DFT results

At the HSE06 level, SnGe4Se4Te (R3m) ((0001) biaxial strain, ε = +0.75%) shows a theoretical E_gap of 0.5 eV.
According to HISS, MnGe2I6 (C2/m) (on the lattice of MgGe2I6) has a maximum atom-resolved spin moment of 4.736 μB.
According to PBEsol+DMFT, titanium monoarsenide (TiAs) (P63/mmc) (at p = 7.5 GPa) has a maximum dynamically screened moment of a d shell in the paramagnetic state of 0.101 μB, a max. instantaneous d moment of 1.617 μB and a quasiparticle mass renormalization of 1.176.
According to WC, B3PAsSb (Imm2) (at p = 9 GPa) has a cell volume per atom of 13 Å³ per atom.
According to M06-2X, AgAlTe2 (P-4m2) has a theoretical lowest direct band-gap energy E_dir of 3.626 eV. When AgAlTe2 (I-42d) is measured, the band gap is 2.3 eV.
At the HSE06 level, Cs2SnCl2I2 (I4/mmm) ((100) biaxial strain, ε = +1.6%) shows a cell volume per atom of 45 Å³ per atom.
According to PET-OMat-S (machine-learned potential), CV2 (P-3m1) (+1% uniaxial deformation along [0001]) (remark: without LO-TO splitting) has a highest optical phonon frequency at Γ of 661 cm^-1.
At the PBEsol level, TiTa2W3 (P-3m1) shows a ρ(300 K) of 16 μΩ·cm.